Simulation summary

| compound | symmetry | case | functional | result | measured |
|---|---|---|---|---|---|
| MnGa4 | Im-3m | +1% biaxial strain in the (001) plane | r2SCAN | electronic DOS in a window of about ±0.4 eV centered on the Fermi energy 0.249 states/eV per atom; maximum zone-centre vibrational frequency of the computational cell 332.4 1/cm; largest local spin magnetic moment μ_spin 2.046 Bohr magnetons; E_strained − E_unstrained 1.898 meV atom⁻¹; average in-plane normal stress (+ tensile, − compressive) 1.733 GPa | MnGa4 (Im-3m): ordered moment 0.8 μB (for Mn, at 1.5 K, by neutron powder diffraction, on a polycrystal) |
| Pt4S2SeOTe4 | Cm | - | HSE06 | electronic DOS in a window of about ±0.4 eV centered on the Fermi energy 0.158 states/eV per atom | - |
| Cu1 Rh2 Si1 | Immm, #71 | - | optPBE-vdW | electronic DOS in a window of about ±0.4 eV centered on the Fermi energy 0.475 states/eV per atom | - |
| Ga2 Ta1 | P4/mmm, #123 | - | HSE06 | electronic DOS in a window of about ±0.4 eV centered on the Fermi energy 0.373 states/eV per atom | - |
| N2 Y3 | C2/m, #12 | - | r2SCAN+rVV10 | electronic DOS in a window of about ±0.4 eV centered on the Fermi energy 0.353 states/eV per atom | - |
| Bi1 Hf2 Sb1 Zn2 | Imma, #74 | - | r2SCAN | electronic DOS in a window of about ±0.4 eV centered on the Fermi energy 0.377 states/eV per atom; maximum zone-centre vibrational frequency of the computational cell 182.2 1/cm; formation energy referenced to the P4/nmm phases of ZnHfBi and ZnHfSb 5.880 meV atom⁻¹ | - |
| Al1 Lu1 | Pm-3m, #221 | - | r2SCAN | electronic DOS in a window of about ±0.4 eV centered on the Fermi energy 0.405 states/eV per atom; maximum zone-centre vibrational frequency of the computational cell 268.9 1/cm | - |
| In5 Mg2 Ni4 Sn1 | P-42m, #111 | - | PBEsol | electronic DOS in a window of about ±0.4 eV centered on the Fermi energy 0.489 states/eV per atom; maximum zone-centre vibrational frequency of the computational cell 243.5 1/cm; formation energy referenced to the P-43m phases of Ni4Mg3In5 and Ni4In5Sn3 -3.957 meV atom⁻¹ | - |